DFT results

Crystal; Space group; experiment; Functional; Bulk modulus B0 [GPa]
rhombohedral perovskite AlLaO3; -; bulk modulus 190 GPa; vdW-DF-cx; 194
Al2Gd; Fd-3m, No. 227; bulk modulus 80 GPa; BEEF-vdW; 78
HfB2O5; P21/c, No. 14; bulk modulus 223 GPa (single crystal, synchrotron single-crystal X-ray diffraction in a diamond anvil cell); MS2; 241
BiAgCs2Br6; Fm-3m, No. 225; bulk modulus 27.3 GPa; optB88-vdW; 26
hexagonal VB2; -; bulk modulus 322 GPa; LDA; 316
hauerite (MnS2); Pa-3; bulk modulus 76 GPa (hauerite, powder, isothermal, static compression); vdW-DF3-opt2; 149
hexagonal MnHoO3; P63cm, No. 185; -; BLYP; 148
spinel Fe2MnO4; Fd-3m, No. 227; bulk modulus 185 GPa (spinel); PBE+U; 150